{"compound": "NiCu2Al", "space_group": "P2/m", "system": "-0.5% biaxial strain in the (001) plane", "method": "PET-OMat-S (machine-learned potential)", "E(ε) − E(0) [meV/atom]": 0.573, "direction-averaged in-plane stress σ_ip (positive for tension) [GPa]": -1.544}
{"compound": "ordered Mg0.75Zn0.25O", "space_group": "Cmmm, No. 65", "method": "LDA+U", "computed smallest direct gap [eV]": 3.464}
{"compound": "Al3GaB2N6", "space_group": "P1", "method": "PET-MAD-S 1.6+D3(BJ) (machine-learned potential)", "G_Hill [GPa]": 161.9, "E_VRH [GPa]": 399.8, "Voigt-Reuss-Hill Poisson ratio ν_VRH": 0.234, "empirically predicted hardness H_V [GPa]": 24.45, "aggregate compressional wave velocity V_P [km s⁻¹]": 10.72, "speed of sound (shear waves, polycrystal) [km s⁻¹]": 6.313}
{"compound": "ScBN2", "space_group": "R3m", "method": "HSE06", "computed smallest direct gap [eV]": 3.955}
{"compound": "Li4Eu3TmSn4", "space_group": "P63mc", "method": "PBE+U", "lattice parameter a [Å]": 9.738, "unit-cell parameter c [Å]": 7.684}
{"compound": "NiIrSi2", "space_group": "P21, No. 4", "system": "at 12 GPa", "method": "r2SCAN+rVV10+SOC", "computed energy gap [eV]": 0.00}
{"compound": "CoPdGeSi", "space_group": "P21, No. 4", "method": "PBE", "ΔE_f [eV atom⁻¹]": -0.28}
{"compound": "InGaO3", "space_group": "R3c", "method": "SevenNet-l3i5 (machine-learned potential)", "volume per atom [Å³/atom]": 11.5, "lab value": "InGaO3 (P63/mmc): volume = 11.42 Å³/atom (diffraction)"}
{"compound": "MoCoSiGe", "space_group": "Pmm2, No. 25", "method": "PET-OMat-S (machine-learned potential)", "ΔE_f [eV atom⁻¹]": -0.10}
{"compound": "brookite (TiO2)", "system": "-1.5% uniaxial strain along [010]", "method": "B3LYP", "computed energy gap [eV]": 4.12, "lab value": "unstrained TiO2 (brookite, Pbca): band gap = 3.2 eV (approximate)"}
{"compound": "Sn3Ge2Si", "space_group": "Cm, No. 8", "system": "-1.2% uniaxial strain along [100]", "method": "r2SCAN", "d_max from Si to its first coordination shell [Å]": 2.611, "mean transverse normal strain [%]": 0.232}
{"compound": "VBiAl2O6", "space_group": "R3, No. 146", "method": "LDA", "volume per atom [Å³/atom]": 10.0}